| crystal | symmetry | functional | remark | volume [A^3/atom] | measured |
|---|---|---|---|---|---|
| hcp Fe | - | DFT-PBEsol | doubtful | 9.8 | Fe (Im-3m): volume = 11.78 Å³/atom (298 K, diffraction) |
| wurtzite AlN | P6_3mc | DFT-PBE | - | 10.6 | volume = 10.43 Å³/atom (diffraction) |
| In5PAs4 | R3m | PET-MAD-S 1.6 (machine-learned potential) | - | 27.9 | - |
| NiAs-type NiBi | P63/mmc | DFT-PBE | - | 20.2 | - |
| cubic Rh | Fm-3m | DFT-PBE | - | 14.2 | volume = 13.75 Å³/atom (diffraction) |
| hexagonal CdAg3 | P6_3/mmc | DFT-PBEsol | - | 17.3 | - |
| VNbO5 | C2/m | DFT-PBEsol | - | 12.8 | - |
| monoclinic Sn3Te2 | P2_1/m | MACE-MPA-0 (machine-learned potential) | - | 33.4 | - |
| orthorhombic NiAsP | Pca2_1 | DFT (r2SCAN) | - | 14.6 | - |
| monoclinic Al2Hf6CN | C2/m | DFT (r2SCAN) | - | 17.0 | - |
| rhombohedral AlScO3 | R3c | SevenNet-l3i5 (machine-learned potential) | - | 10.0 | AlScO3 (Pnma): volume = 9.30 Å³/atom (283 K, diffraction) |
| monoclinic Sn2Ge2S3Te | Pm | rev-vdW-DF2 | - | 25.1 | - |
| Sc2In | P63/mmc | DFT-PBE | - | 23.1 | - |
| tetragonal ZnCdO2 | P4/mmm | PBE+D3 | - | 11.9 | - |
| cubic NiCs2F6 | Fm-3m | PET-OMAD-S (machine-learned potential) | - | 19.3 | - |
| β-RuP4 | - | PET-MAD-S 1.6 (machine-learned potential) | - | 15.8 | volume = 15.44 Å³/atom (diffraction) |
| cubic ZrBaO3 | Pm-3m | DFT-PBEsol | - | 14.9 | volume = 14.73 Å³/atom (diffraction) |
| trigonal AuIrRb4C4 | P-3m1 | PET-MAD-S 1.6 (machine-learned potential) | - | 26.2 | - |
| monoclinic SnMg2SiN4 | P2_1 | MACE-MPA-0 (machine-learned potential) | - | 12.5 | - |
| orthorhombic ZnCd2MgTe4 | Amm2 | PET-OMat-S (machine-learned potential) | - | 34.1 | - |
| NiAl2In | P2/m | vdW-DF-cx | - | 16.6 | - |
| trigonal SbI3 | - | PET-OMat-S+D3(BJ) (machine-learned potential) | - | 40.4 | volume = 42.20 Å³/atom (diffraction) |
| Al7P3SbAs3 | P1 | DFT-PBE | - | 23.1 | - |
| Ti | Cmcm | PET-OMat-S (machine-learned potential) | - | 17.3 | Ti (P63/mmc): volume = 17.64 Å³/atom (diffraction) |